Computed values

wurtzite aluminium nitride (space group P6₃mc), neutral hydrogen interstitial (Hᵢ), N-rich case, periodic cell with 48 atoms by PBE → E_form 3.8 eV
orthorhombic Ir1 O4 Ti1 (space group Cmmm) by PBEsol → formation energy from the elements -1.9 eV per atom
hexagonal hafnium(III) nitride (space group P6₃/mmc), (101̄0) surface plane, 10.8 Å thick film by PBEsol → average distance from each atom to its closest neighbor 2.206 Å, separation of the film's two opposite outermost atomic planes 9.483 Å, smallest interatomic separation 2.162 Å
orthorhombic As2 Sb1 Sn3 (space group Immm) by PBE → DOS near EF (about ±0.4 eV) 0.450 states/eV per atom, orientationally averaged unscreened plasma frequency 7.842 eV, directionally averaged resistivity–mean free path product 10.42 10⁻¹⁶ Ω m²
NaFeAs (space group P4/nmm) by PBE (remark: doubtful) → unit cell dimension a 3.928 Å, c 6.914 Å, calculated density 4.786 g/cc, average distance from each atom to its closest neighbor 2.564 Å, smallest interatomic separation 2.351 Å; vs experiment: a = 3.949, c = 7.04 Å (tetragonal, powder, diffraction)
beta-zirconium chloronitride, nanosheet, number of layers: 2 by r2SCAN+D3(BJ) → computed direct band gap 2.464 eV; vs experiment: bulk ZrNCl (R-3m): smallest direct gap 3.4 eV (at an unstated temperature, by optical absorption)
monoclinic Ge2 Se3 Sn2 Te1 (space group Pm) by LDA → G_Hill 22.01 GPa, Young's modulus E in the Hill approximation 54.90 GPa, Poisson's ratio from the Hill-averaged bulk and shear moduli 0.247
tetragonal Hf1 Nb1 O4 (space group P4̄m2), hafnium-site indium (InHf), 1/4 substitution by RPBE → DOS near EF (about ±0.4 eV) 0.377 states/eV per atom
B2 MgSc (space group Pm3̄m), (110) surface plane, 7.6 Å thick film by r2SCAN → specific surface energy 1.2 J/m²
orthorhombic ordered Zr₀.₅Ti₀.₅Si₂ (space group Amm2), (010) surface plane, 7.2 Å thick film by LDA (remark: doubtful: it includes the strain energy of another functional's geometry) → specific surface energy 2.2 J/m²
Ti2SeS (space group Imm2), Te substituting for Se, 25% Te by r2SCAN → unit cell dimension a 3.381 Å, unit-cell edge length b 6.688 Å, c 5.860 Å, average of the 6 shortest interatomic distances from the doping site 2.656 Å, change in average atomic volume 3.423 %
SnS2 (space group I41/amd), As substituting for S, 1 in 16 by LDA → computed highest occupied to lowest unoccupied eigenvalue gap 0.000 eV
monoclinic ordered TiGe₀.₅Si₁.₅ (space group P2/c) by rev-vdW-DF2 (remark: doubtful: it includes the strain energy of another functional's geometry) → formation energy from the elements -0.5 eV per atom
trigonal Al1 As1 Ga1 Sb1 (space group P3m1) by MACE-MPA-0 (machine-learned potential) → C44 23.50 GPa, Poisson's ratio from the Hill-averaged bulk and shear moduli 0.292, theoretical Vickers hardness (Hv, empirical model) 4.071 GPa, speed of sound (longitudinal, polycrystalline) 4.480 km s⁻¹, aggregate shear-wave velocity VS 2.426 km s⁻¹, ΘD (elastic) 270.0 K
orthorhombic titanium monosilicide (space group Cmmm) by LDA → DOS near EF (about ±0.2 eV) 0.541 states/eV per atom
cubic Cr1 Li1 Ru2 (space group Fm3̄m), ruthenium-site iridium (IrRu), 1/16 substitution by LDA → DOS near EF (about ±0.4 eV) 0.780 states/eV per atom
monoclinic Cl2 Hg3 O2 (space group P2₁/c), (001) surface plane, 12.8 Å thick film by PBE+D4 (remark: doubtful: the cells may differ in a second way, such as a distortion that only some of them made, so their differences needn't come from the stated change) → computed electronic band gap 1.1 eV
tetragonal Al4 Ni1 (space group I4/m), (001) surface plane, 9.7 Å thick film by revPBE → DOS near EF (about ±0.2 eV) 0.326 states/eV per atom
cubic H3 Mg3 N1 (space group Pm3̄m), neutral hydrogen monovacancy (VH), cell size N_atoms = 56 by PBEsol (remark: doubtful) → net magnetic moment of the simulation cell (spin only) 0.999 Bohr magnetons
SnSi3 (space group P-4m2), neutral Sn vacancy, 32-atom cell by mBJ → computed maximum gap around the Fermi energy 0.369 eV, computed highest occupied to lowest unoccupied eigenvalue gap 0.369 eV
monoclinic C2 Hf1 N3 Zr4 (space group Cm) by PBE → unit cell dimension a 10.87 Å, unit-cell edge length b 3.275 Å, c 8.027 Å
Sb2S3 (space group Pnma), sheet, 2 layers by PBE+D3(BJ) → CBM depth below vacuum 4.1 eV
MoP (space group P3m1), under -0.8% of biaxial strain in the (0001) plane by rSCAN → DOS near EF (about ±0.4 eV) 0.368 states/eV per atom
FeB-type hafnium monosilicide by WC → DOS near EF (about ±0.2 eV) 0.226 states/eV per atom
In4 Li5, (0001)-oriented slab, slab thickness ca. 9 Å, Miller indices {111} in the underlying cubic lattice, Na substitution at the outermost Li positions by WC+SOC (remark: doubtful) → DOS near EF (about ±0.2 eV) 0.354 states/eV per atom
orthorhombic Ag12 Sb1 Sn3 (space group Pmm2), neutral tin monovacancy (VSn) (site 1 of 3), 32-atom host supercell, chemical potentials taken from the elemental phases by r2SCAN (remark: doubtful) → E_form 1.1 eV
monoclinic ordered Hf₀.₄Zr₀.₆S₂ (space group C2/m), nanosheet, 1-layer by r2SCAN+D3(BJ) → CBM depth below vacuum 5.2 eV
tetragonal B1 Ge1 Li1 O4 (space group I4̄) by SevenNet-0+D3(BJ) (machine-learned potential) → formation energy from the elements -2.2 eV per atom
monoclinic Al1 As6 Ga5 (space group Pm) by r2SCAN → unit cell dimension a 6.945 Å, unit-cell edge length b 4.010 Å, c 9.811 Å
orthorhombic ordered PdGe₀.₅Si₀.₅ (space group Pmn2₁) by PBE → unit cell dimension a 3.463 Å, unit-cell edge length b 5.823 Å, c 6.273 Å
cubic ordered Ta₀.₇₅Nb₀.₂₅C (space group Pm3̄m) by PET-OMat-S (machine-learned potential) → atomic volume 11 A^3/atom
orthorhombic Ge1 O8 Zr3 (space group Cmmm), zirconium-site antimony (SbZr) (site 1 of 2), 1/12 substitution by PBEsol → substitutional energy 6.7 eV